{"compound": "Fe4Ni", "space_group": "I4/m", "system": "(110) surface, 8.8-Å-thick slab", "method": "DFT-PBEsol", "theoretical band gap [eV]": 0.00}
{"compound": "rutile hafnium(IV) oxide", "system": "(001) surface, 11.3-Å-thick slab", "method": "SevenNet-0 (machine-learned potential)", "surface energy [J/m2]": 1.84}
{"compound": "Al2GaIn9Se12", "space_group": "P31m", "method": "B3LYP", "theoretical band gap [eV]": 1.72}
{"compound": "L10 FeNi", "space_group": "P4/mmm", "system": "(110) surface, 5.2-Å-thick slab", "method": "RPBE", "work function [eV]": 4.49}
{"compound": "Ti5Ni3Si8", "space_group": "Pm", "method": "DFT-PBEsol", "mean distance from Ni to its 6 nearest neighbours [Å]": 2.368}
{"compound": "CsBrF6 (cesium hexafluorobromate(V))", "space_group": "R-3", "system": "(11-20) surface, 4.0-Å-thick slab", "method": "DFT-PBEsol", "electron affinity [eV]": 4.44}
{"compound": "hexagonal close-packed yttrium", "system": "(11-20) surface, 10.8-Å-thick slab", "method": "DFT-PBEsol", "work function [eV]": 3.03, "observed": "Y (P63/mmc): work function 3.1 eV (photoelectric measurement)"}
{"compound": "Bi2La2O2SSe3", "system": "two-dimensional crystal", "method": "DFT-PBE", "remark": "doubtful: the cell and its end members may not have kept one structure", "energy of mixing from LaOBiS2 and LaOBiSe2 as such sheets [meV/atom]": -9.293}
{"compound": "Al2As5Ga2In2Sb", "space_group": "C2", "method": "MACE-MPA-0 (machine-learned potential)", "longitudinal speed of sound in a polycrystal [km/s]": 4.416, "transverse speed of sound in a polycrystal [km/s]": 2.353, "elastic Debye temperature [K]": 262.5}
{"compound": "ordered Sc0.75Al0.25N", "space_group": "R-3m", "method": "DFT-PBEsol", "theoretical gap between filled and empty levels [eV]": 0.136}
{"compound": "spinel CdIn2O4", "space_group": "Fd-3m", "method": "RPBE", "theoretical widest gap near the Fermi level [eV]": 1.015, "theoretical gap between filled and empty levels [eV]": 1.015}
{"compound": "BrCl2K3", "space_group": "Immm", "system": "(001) surface, 13.8-Å-thick slab", "method": "PBE0@PBE", "electron affinity [eV]": 0.90}